Simulation summary

r2SCAN+SOC run on monoclinic C₄H₁₂Br₄CuN₂ [C2/c, no. 15], at 9 GPa finished: calculated band gap = 0.62 eV
HSE12 run on orthorhombic iron nickel boride (FeNi₇B₄) [Cmm2, no. 35], strained +3% in shear between [001] and [010] finished: calculated band gap = 0.00 eV
DFT (PBEsol) run on rhombohedral WGe₄C₅ [R3m, no. 160], in the unit cell of WSi₄C₅ finished: calculated band gap = 0.00 eV
RS-DDH run on monoclinic Li₂In₂SiS₆ [Cc, no. 9] finished: calculated band gap = 3.79 eV; vs experiment: band gap = 3.61 eV (powder)
hybrid DFT (HSE06) run on tetragonal intermetallic NbCo₄Ti₅ [P4/mmm, no. 123], at 9 GPa finished: calculated band gap = 0.00 eV
PBEsol+DMFT run on tetragonal intermetallic TiMoNi₄Ag₂ [P-4m2, no. 115] finished: calculated band gap = 0.00 eV
hybrid DFT (HSE06) run on In5P2As2Sb [C2] finished: calculated band gap = 0.66 eV
HSEsol run on tetragonal intermetallic Rh₅Ni₃ [I-4m2, no. 119], in the unit cell of Co₅Ni₃ finished: calculated band gap = 0.00 eV
HSEsol run on monoclinic Cd₃Zn₃S₂Se₄ [Cm, no. 8] finished: calculated band gap = 1.89 eV
hybrid DFT (HSE06) run on HfZrCo2Pt2Zn2 [P-4m2] finished: calculated band gap = 0.00 eV
HSE06+D3(BJ) run on C2N2Se3 [Pnma] finished: calculated band gap = 2.95 eV
rev-vdW-DF2 run on orthorhombic tantalum tungsten selenide (TaW₃Se₈) [Pmm2, no. 25], +0.8% (010) biaxial strain finished: calculated band gap = 0.00 eV